Calculated properties

PET-OMAD-S (machine-learned potential) gives In2GaAlAs4 in Pmm2 (remark: without LO-TO splitting) an ω_max(Γ) of 333 cm-1. PET-OMat-S (machine-learned potential) gives TiW2CN2 in Amm2 (remark: without LO-TO splitting) an ω_max(Γ) of 667 cm-1. rev-vdW-DF2 predicts that BN in Fmm2 (-0.75% biaxial strain in the (010) plane) (remark: without LO-TO splitting) has an ω_max(Γ) of 1384 cm-1. Experiment gives unstrained BN (hexagonal, AA' stacking, P63/mmc) a highest zone-centre phonon of 1367 cm⁻¹ (infrared spectroscopy). PET-MAD-S 1.6 (machine-learned potential) gives LaY₄N₅ (lanthanum yttrium nitride) in R3̄m, #166 (+2% biaxial strain in the (0001) plane) (remark: without LO-TO splitting) an ω_max(Γ) of 532 cm-1. SevenNet-0 (machine-learned potential) predicts that InGaP2 in P-4m2 (on the lattice of InGaAs2) (remark: without LO-TO splitting) has an ω_max(Γ) of 265 cm-1. In the lab, unstrained InGaP2 (alloy, F-43m) shows a highest zone-centre phonon of 372 cm⁻¹ (infrared transmission). revPBE+D3(BJ) gives SrHgPBr in Pmm2, #25 (remark: without LO-TO splitting) an ω_max(Γ) of 320 cm-1. r2SCAN+rVV10 gives ZrSe₂ (zirconium diselenide) in P3̄m1, #164 (remark: without LO-TO splitting) an ω_max(Γ) of 252 cm-1. GGA-PBE predicts that Li₅NCl₂ in R3̄m, #166 (at 12 GPa) (remark: without LO-TO splitting) has an ω_max(Γ) of 786 cm-1. GGA-PBEsol predicts that Mg₂AgCd intermetallic in Fm3̄m, #225 (at 4 GPa) (remark: without LO-TO splitting) has an ω_max(Γ) of 249 cm-1. MACE-MPA-0 (machine-learned potential) gives LiH in Fm-3m (remark: without LO-TO splitting) an ω_max(Γ) of 666 cm-1. Experimentally, it has a highest zone-centre phonon of 592 cm⁻¹ (zone-centre TO phonon). PET-OMat-S (machine-learned potential) gives Cr2SbBi in P-6m2 (remark: without LO-TO splitting) an ω_max(Γ) of 229 cm-1. PET-MAD-S 1.6 (machine-learned potential) predicts that AlBN₂ in R3m, #160 (remark: without LO-TO splitting) has an ω_max(Γ) of 1048 cm-1. PET-OMat-S (machine-learned potential) predicts that C1b MnPtSb (remark: without LO-TO splitting) has an ω_max(Γ) of 171 cm-1. PET-OMat-S (machine-learned potential) gives FeNiTi₂O₆ (iron nickel titanium oxide) in R3, #146 (remark: without LO-TO splitting) an ω_max(Γ) of 675 cm-1. GGA-PBEsol predicts that B2NP in R3m (+1.6% biaxial strain in the (11-20) plane) (remark: without LO-TO splitting) has an ω_max(Γ) of 945 cm-1. PET-MAD-S 1.6 (machine-learned potential) predicts that a nanosheet of SnCuO₂ (tin copper oxide) (remark: without LO-TO splitting) has an ω_max(Γ) of 575 cm-1. PBE+D3 gives B1 lithium bromide (remark: without LO-TO splitting) an ω_max(Γ) of 152 cm-1. When LiBr (Fm-3m) is measured, the highest zone-centre phonon is 171 cm⁻¹ (film, 295 K, far-infrared transmission minimum). rVV10 gives Al₂NP in P6̄m2, #187 (remark: without LO-TO splitting) an ω_max(Γ) of 728 cm-1. MACE-MPA-0 (machine-learned potential) gives Eu₂SeTe in P4/mmm, #123 (remark: without LO-TO splitting) an ω_max(Γ) of 138 cm-1. PBE+D3(BJ) predicts that CaMgCl4 in C2/m (remark: without LO-TO splitting) has an ω_max(Γ) of 314 cm-1. GGA-PBE gives SiGe in Pmma, #51 (-1.2% biaxial strain in the (100) plane) (remark: without LO-TO splitting) an ω_max(Γ) of 474 cm-1. In experiments on Si0.5Ge0.5 (diamond-type random alloy, Fd-3m), the highest zone-centre phonon is 490 cm⁻¹ (film, 300 K, Raman scattering). LDA gives CuAu-I ordered InGaAs₂ in P4̄m2, #115 (remark: without LO-TO splitting) an ω_max(Γ) of 248 cm-1. PET-OMat-S (machine-learned potential) gives CdZnW₂O₈ (cadmium zinc tungsten oxide) in P2, #3 (remark: without LO-TO splitting) an ω_max(Γ) of 836 cm-1. PET-OMAD-S (machine-learned potential) predicts that RuSi (ruthenium monosilicide) in P2₁3, #198 (on the lattice of CoSi) (remark: without LO-TO splitting) has an ω_max(Γ) of 561 cm-1. r²SCAN gives BaCaNb₂O₆ (barium calcium niobium oxide) in P4/mmm, #123 (remark: without LO-TO splitting) an ω_max(Γ) of 672 cm-1. LDA predicts that CdHgTe2 in P3m1 (-1% biaxial strain in the (0001) plane) (remark: without LO-TO splitting) has an ω_max(Γ) of 155 cm-1. PET-MAD-S 1.6+D3(BJ) (machine-learned potential) predicts that Zn₂NCl in P3m1, #156 (+2% biaxial strain in the (0001) plane, other dimensions held) (remark: without LO-TO splitting) has an ω_max(Γ) of 640 cm-1. GGA-PBEsol gives CaMgAsI in Pmm2, #25 (+3% biaxial strain in the (001) plane, other dimensions held) (remark: without LO-TO splitting) an ω_max(Γ) of 309 cm-1. GFN1-xTB (tight binding) predicts that NbMoSSe₃ in P3m1, #156 (remark: doubtful: it relaxed to a cell whose proportions differ from the given one's by over 8%; without LO-TO splitting) has an ω_max(Γ) of 350 cm-1. revPBE predicts that Cu₂TeSe in P6̄m2, #187 (-1% biaxial strain in the (0001) plane) (remark: without LO-TO splitting) has an ω_max(Γ) of 156 cm-1. SevenNet-0 (machine-learned potential) predicts that a sheet of Sb2Se2Te (-3% biaxial strain in its plane) (remark: without LO-TO splitting) has an ω_max(Γ) of 187 cm-1. r²SCAN predicts that CdPbSeTe in Pmm2, #25 (remark: without LO-TO splitting) has an ω_max(Γ) of 157 cm-1.